Relaxed structures from a DFT study of interstitial Pt in LiTaO3 (R3c)

They can include metastable forms and reference structures, such as a clean host or a free molecule. Learned potentials proposed many of the starting structures, and made any amorphous part.

A periodic cell (Li16O48PtTa16, charge +1, atomic moments summing to 0.9 μB), relaxed in r2SCAN with forces of up to 0.12 eV/Å left:
81
Lattice="5.1374 -8.8982 0 -5.1374 -8.8982 0 -5.1374 -2.9661 -9.201" pbc="T T T"
Li -7.691 -7.459 -9.144
Li -5.117 -3.012 -9.136
Ta -5.104 -14.89 -8.487
Ta -2.588 -10.483 -8.496
Ta -5.154 -5.978 -8.52
Ta -7.734 -10.424 -8.388
O -1.568 -11.827 -7.553
O -4.143 -7.324 -7.553
O -4.23 -19.601 -7.509
O -4.134 -16.201 -7.481
O -6.789 -15.071 -7.541
O -1.645 -15.109 -7.544
O -4.505 -13.355 -7.498
O -6.754 -11.803 -7.476
O -4.206 -10.674 -7.476
O -1.884 -8.951 -7.51
O -4.498 -4.472 -7.5
O -7.055 -8.916 -7.438
Li -2.597 -13.487 -6.957
Li 0.041 -8.985 -6.904
Li -2.607 -4.53 -6.851
Li -5.126 -8.95 -6.846
Ta -2.56 -7.474 -6.343
Ta -0.045 -12.027 -6.157
Ta -5.24 -11.935 -6.198
Ta -2.536 -16.354 -6.139
O -0.312 -10.204 -5.336
O -3.213 -14.793 -5.224
O -0.92 -13.458 -5.203
O -6.175 -13.267 -5.199
O -5.794 -10.37 -5.213
O -3.584 -8.692 -5.198
O -6.042 -7.652 -5.175
O -3.169 -5.998 -5.182
O -3.528 -3.271 -5.169
O -3.507 -17.584 -5.095
O -3.695 -12.201 -5.058
O -1.003 -7.657 -5.139
Pt -2.166 -10.892 -5.029
Li 2.52 -10.42 -4.564
Li -5.059 -6.071 -4.559
Li 0.015 -5.97 -4.598
Ta -2.521 -13.462 -3.873
Ta -5.132 -8.986 -3.877
Ta -2.588 -4.513 -3.865
Ta 0.002 -8.898 -3.829
Li -2.58 -7.498 -3.821
O -1.641 -18.057 -2.899
O -1.567 -14.762 -2.857
O -4.16 -13.642 -2.862
O 0.925 -13.628 -2.877
O -1.867 -11.869 -2.897
O -4.15 -10.262 -2.855
O 0.975 -10.265 -2.884
O -4.4 -7.437 -2.904
O 0.693 -7.392 -2.885
O -1.61 -5.901 -2.885
O -1.919 -2.985 -2.904
O -1.646 -8.977 -2.792
Li -5.095 -11.943 -2.317
Li 2.584 -7.485 -2.265
Li 0.027 -11.925 -2.22
Li -2.524 -7.46 -1.775
Ta 0.01 -14.915 -1.56
Ta -2.564 -10.399 -1.575
Ta 2.578 -10.441 -1.598
Ta 0.004 -5.995 -1.561
O -0.999 -16.23 -0.602
O -0.621 -13.375 -0.604
O 1.575 -11.758 -0.603
O -3.56 -11.733 -0.615
O -0.917 -10.652 -0.61
O -3.189 -8.896 -0.569
O 1.914 -8.911 -0.617
O 1.635 -6.204 -0.563
O -0.645 -4.439 -0.64
O -0.929 -1.727 -0.599
O -0.997 -7.285 -0.536
O -3.49 -6.207 -0.546
Li -2.564 -13.392 -0.131
Li -0.016 -8.964 -0.002
